Calculated properties

According to PBEsol, the (11-20) surface of MgSiO3 (R3c) (9.7 Å film) has a γ_surf of 1.43 J m⁻².

At the PBEsol level, the (100) surface of In2AlAs3 (Imm2) (6.3 Å film) shows an average nearest-neighbor distance of 2.518 Å, a vertical distance between the film's topmost and bottommost nuclei of 4.777 Å and a shortest interatomic distance d_min of 2.433 Å.

According to HSE06@PBE, a slab model of the (10-10) surface of ZnTe (slab thickness of about 11 Å) has an electron affinity χ of 3.34 eV.

According to LDA, a freestanding sheet of rhombohedral InSe (1-layer) has an electron affinity χ of 4.46 eV. Experimentally, InSe (layered, R3m) has an electron affinity of 4.45 eV (few layers).

According to PET-OMAD-S (machine-learned potential), Na3AsS2Se2 (P2_1, no. 4) has a Voigt–Reuss–Hill shear modulus of 9.78 GPa, a VRH Young's modulus of 25.85 GPa and a frequency of the highest optical mode at Γ in the computed cell of 397.6 cm⁻¹.

At the HSE06@PBE level, SnSeS(110) surface (Imma, no. 74) (8.1 Å thin film) shows a calculated Eg (direct) of 1.416 eV.

At the PBE level, B20 RuSi shows a calculated Eg (direct) of 0.316 eV. In experiments on it, the band gap is 0.26 eV (electrical transport).

At the PBEsol+D3(BJ) level, InGa2Sb3(100) surface (I-4m2, no. 119) (6.6 Å thin film) (remark: doubtful: the gap is so narrow that the bands may be crossed or inverted) shows a calculated bandgap of 0.08 eV.